{"formula": "ordered W0.25Mo0.75Se1.5Te0.5", "sg": "No. 156", "xc": "rev-vdW-DF2", "computed band gap [eV]": 0.69}
{"formula": "CoPdGeSi", "sg": "P21", "xc": "DFT (LDA)", "computed band gap [eV]": 0.00}
{"formula": "Li12Au4SO11", "sg": "Amm2", "case": "+0.75% uniaxial strain along [010]", "xc": "PBE0@PBE", "remark": "doubtful: the step to a band edge, which was taken from another method's bands, may not hold here", "computed band gap [eV]": 3.54}
{"formula": "ZrSnS3Se", "sg": "No. 156", "case": "at 1.5 GPa", "xc": "PBE0", "computed band gap [eV]": 1.70}
{"formula": "Hf3TiO8", "sg": "P-4m2", "case": "at 8 GPa", "xc": "DFT-PBEsol", "computed band gap [eV]": 2.27}
{"formula": "Ba2CaCl6", "sg": "No. 139", "xc": "LDA (VWN)", "computed band gap [eV]": 4.28}
{"formula": "ordered LiTa0.5Nb0.5O3", "sg": "No. 107", "case": "+0.75% biaxial strain in the (001) plane", "xc": "HSE06@PBE", "computed band gap [eV]": 3.87}
{"formula": "ordered Cs0.5Rb0.5H", "sg": "No. 123", "xc": "hybrid DFT (HSE06)", "computed band gap [eV]": 3.63}
{"formula": "ordered Al1.5Ga0.5O3", "sg": "No. 146", "lab value": "Al1.5Ga0.5O3 (alloy, R-3c): band gap 7.88 eV (film, XPS energy-loss onset)", "xc": "HSE06@PBE", "computed band gap [eV]": 6.66}
{"formula": "c-BN", "case": "+2% biaxial strain in the (001) plane, other dimensions held", "lab value": "unstrained BN (cubic, F-43m): band gap 6.0 eV", "xc": "mBJ", "computed band gap [eV]": 5.42}
{"formula": "SnPbSi6", "sg": "No. 160", "case": "-1.5% biaxial strain in the (0001) plane", "xc": "optB88-vdW", "computed band gap [eV]": 0.00}
{"formula": "AlB2P3", "sg": "No. 156", "case": "+0.5% uniaxial strain along [0001]", "xc": "HSE06@PBE", "computed band gap [eV]": 0.89}
{"formula": "Pb2FeTaO6", "sg": "No. 225", "case": "+3% uniaxial strain along [111]", "xc": "vdW-DF-C09", "remark": "not the ground state; doubtful: the gap is so narrow that the bands may be crossed or inverted", "computed band gap [eV]": 0.11}
{"formula": "TaHf3Si3Ge", "sg": "No. 6", "case": "on the lattice of TaTi3Si3Ge", "xc": "vdW-DF-cx", "computed band gap [eV]": 0.00}
{"formula": "SnO", "sg": "No. 31", "case": "+1.8% shear strain between [001] and [100]", "lab value": "unstrained SnO (P4/nmm): band gap 0.7 eV (indirect, approximate)", "xc": "HSE06@PBE", "computed band gap [eV]": 2.00}
{"formula": "ordered Ga0.6Al0.4P", "sg": "No. 160", "xc": "hybrid DFT (HSE06)", "computed band gap [eV]": 2.20}
{"formula": "BaFCl", "sg": "No. 129", "case": "on the lattice of BaFBr", "xc": "DFT (r2SCAN)", "computed band gap [eV]": 6.03}
{"formula": "Si2CGe", "sg": "No. 160", "xc": "r²SCAN+SOC", "computed band gap [eV]": 0.00}
{"formula": "fluorite CdF2", "sg": "No. 225", "lab value": "band gap 8.0 eV (approximate)", "xc": "GW (G0W0@LDA)", "computed band gap [eV]": 5.61}
{"formula": "HfO2", "sg": "No. 137", "case": "+1% biaxial strain in the (001) plane", "lab value": "unstrained HfO2 (phase not stated): band gap 5.8 eV (approximate value)", "xc": "DFT-PBE", "computed band gap [eV]": 4.54}
{"formula": "Nb3WS4Se4", "case": "2D sheet, +1% uniaxial strain in its plane, at right angles to a shortest lattice vector", "xc": "DFT (LDA)", "computed band gap [eV]": 0.00}
{"formula": "LuYIn4Ga2", "sg": "Pmm2", "xc": "vdW-DF-C09", "computed band gap [eV]": 0.00}
{"formula": "AlN", "case": "-0.5% biaxial strain in the (10-10) plane", "lab value": "unstrained AlN (2H, P63mc): band gap 6.2 eV (300 K)", "xc": "MS2", "computed band gap [eV]": 4.45}
{"formula": "SiGe", "sg": "P-6m2", "case": "+2% uniaxial strain along [11-20]", "lab value": "Si0.5Ge0.5 (alloy, amorphous): optical gap 1.45 eV (film, hydrogenated a-Si,Ge:H, about 50 at.% Ge, glow discharge, Tauc plot)", "xc": "hybrid DFT (HSE06)", "remark": "doubtful: the step to a band edge, which was taken from another method's bands, may not hold here", "computed band gap [eV]": 0.75}
{"formula": "delta′-NbN", "sg": "No. 194", "case": "started as P63/mmc", "lab value": "NbN (δ, cubic, Fm-3m): band gap 0 eV (a metal, no gap)", "xc": "MS2", "computed band gap [eV]": 0.00}
{"formula": "Zn2SSe", "sg": "P-4m2", "case": "+2.4% biaxial strain in the (110) plane, other dimensions held", "xc": "GW (G0W0@PBEsol)", "computed band gap [eV]": 2.10}
{"formula": "ordered ScAl0.5Ga0.5O3", "sg": "No. 8", "xc": "DFT-PBEsol", "computed band gap [eV]": 2.87}
{"formula": "Co3Cu3Sn2", "sg": "No. 25", "case": "-2.25% uniaxial strain along [010]", "xc": "DFT-PBEsol", "computed band gap [eV]": 0.00}
{"formula": "Sn2GeSeTe2", "sg": "No. 164", "xc": "DFT-PBEsol", "computed band gap [eV]": 0.00}
{"formula": "InGaN2", "sg": "P63mc", "lab value": "In0.5Ga0.5N (alloy, wurtzite, P63mc): band gap 1.75 eV (film, 295 K, optical absorption)", "xc": "DFT-PBE", "remark": "doubtful: the gap is so narrow that the bands may be crossed or inverted", "computed band gap [eV]": 0.07}
{"formula": "ZnS", "sg": "No. 156", "case": "+2.4% biaxial strain in the (0001) plane, other dimensions held", "lab value": "unstrained ZnS (phase not stated): band gap 3.54 eV (bulk)", "xc": "DFT-PBE", "computed band gap [eV]": 1.75}
{"formula": "MgZn6O7", "sg": "Imm2", "xc": "DFT (LDA)", "computed band gap [eV]": 1.14}